First-principles data

r²SCAN+U run on FeGeHO4 (space group P21) finished: mass density = 5.25 g cm⁻³
PBE against the same mixture run on Li2BaCl4 (space group I-42m), compare: mixture finished: formation energy from competing phases (GGA-PBE) = 126 meV/atom
HSE06 hybrid DFT run on Br6IIr3Te (space group R3m) finished: calculated band gap Eg = 2.09 eV
r²SCAN+U run on vanadium(III) chloride (space group P-1) finished: calculated min. direct gap = 1.55 eV [experiment: VCl3 (R-3): band gap = 2.08 eV (film, 1 layer, 4.3 K, scanning tunnelling spectroscopy)]